First-principles data

Br2Cl4Cs2Pb (space group I4/mmm) / DFT-PBEsol (remark: doubtful) / direction-averaged optical dielectric constant 3.710 / isotropically averaged refractive index n(λ → ∞) 1.926
2H-CuO2Sc, -1% [0001] uniaxial strain / DFT-PBEsol / volume 12.5 Å³/atom; vs experiment: unstrained CuO2Sc (P63/mmc): volume 12.77 Å³/atom (100 K, diffraction)
strontium iridium copper nitride Sr2IrCuN2 (space group Pmmm) / optB88-vdW / E_f -0.86 eV per atom
SSeW (space group R3m) / SevenNet-0+D3(BJ) (machine-learned potential) / lowest optical-branch frequency at the BZ center (negative for an imaginary mode) 137.0 cm⁻¹
Mo3Al5 (space group Cmmm), on the lattice of Ta3Al5 / WC / density of states N(E) averaged over approximately E_F ± 0.2 eV 0.819 states/eV per atom
ordered TaNbVAs0.5P2.5 (space group Cm) / DFT-HSE06 (remark: doubtful: it includes the strain energy of another functional's geometry) / E_f -0.99 eV per atom
monoclinic BaCO3 (space group P21/m) / HSE06+BSE / E_b (lowest direct exciton) 2.567 eV / index of refraction at 589 nm (excitons included) 1.729; vs experiment: BaCO3 (witherite, Pnma): refractive index 1.6 (powder, pigment, direction-averaged)
InGa2N2As (space group Imm2), +1.5% biaxial strain in the (001) plane, other dimensions held / MACE-MPA-0 (machine-learned potential) (remark: doubtful: it relaxed to a cell whose proportions differ from the given one's by over 8%; without LO-TO splitting) / highest optical phonon frequency at Γ 435 cm⁻¹
CdZrZn2 intermetallic (space group P4/mmm) / SOGGA / theoretical electronic band gap 0.00 eV
ordered Ba0.5Sr0.5SeO3 (space group R-3) / DFT (LDA) / electron effective mass m* 1.08 m_e
At2Cd (space group R-3m), at 1 GPa / rVV10 (remark: without LO-TO splitting) / highest optical phonon frequency at Γ 118 cm⁻¹
GeSY2 (space group R-3m) / DFT-r2SCAN (remark: without LO-TO splitting) / highest optical phonon frequency at Γ 244 cm⁻¹
C2InNb4Te (space group P-6m2) / SevenNet-l3i5 (machine-learned potential) / lowest optical-branch frequency at the BZ center (negative for an imaginary mode) 47.56 cm⁻¹
ZrPd3Au2 (space group Cmmm), +1% biaxial strain in the (001) plane / OFR2 / density of states N(E) averaged over approximately E_F ± 0.2 eV 0.344 states/eV per atom / E_strained − E_unstrained 1.873 meV atom⁻¹ / average in-plane normal stress (+ tensile, − compressive) 1.955 GPa
copper cadmium gallium selenide CuCd2GaSe4 (space group I-4) / DFT-HSE06 / theoretical electronic band gap 1.23 eV
Sc3PtGa3Si2 (space group P-62m) / DFT-r2SCAN / ρ_calc 6.492 g/cm^3 / average nearest-neighbor distance ⟨d_NN⟩ 2.613 Å / unit cell dimension a 6.602 Å / c 4.033 Å / mean Pt-site bond distance (CN = 9) 2.656 Å